DFT results

1. GeSi9 (I-4): DFT (PBE) calculated direct band gap 1.257 eV
2. Pr₂Mn₃Sb₃O₁₄ (C2/m, No. 12): DFT (r2SCAN) (remark: 4f levels left out) calculated band gap on the k-point mesh, which may exceed the true gap (0 if below 0.1 eV) 0.76 eV
3. Sn₂FeNbO₆ (P4/mmm, No. 123), at 6 GPa: DFT (PBEsol) (remark: doubtful) maximum local spin moment 2.177 μB
4. tetragonal CuMnAs: DFT (LDA) electronic DOS in a window of about ±0.2 eV centered on the Fermi energy 0.316 states/eV per atom, maximum local spin moment 3.110 μB [measured: CuMnAs (tetragonal Cu2Sb type, P4/nmm): ordered moment 3.6 μB (film, for Mn, 300 K, neutron diffraction)]
5. CaMn₂As₂ (P3̄m1, No. 164), +1% biaxial strain in the (0001) plane: DFT (PBE) calculated energy gap 0.0 eV
6. SnSi3Ge4 (P3m1), +1% biaxial strain in the (11-20) plane: PBEsol+SOC electronic DOS in a window of about ±0.2 eV centered on the Fermi energy 0.049 states/eV per atom
7. WS₂, 2D sheet, +4.5% uniaxial strain along a shortest lattice vector, other dimensions held: DFT (PBE) ΔE vs. the undeformed cell 23.40 meV per atom, uniaxial stress (tension positive) 5.479 N/m
8. ZnCd₂ (I4/mcm, No. 140): PET-OMAD-S (machine-learned potential) mean atomic volume 19 A^3/atom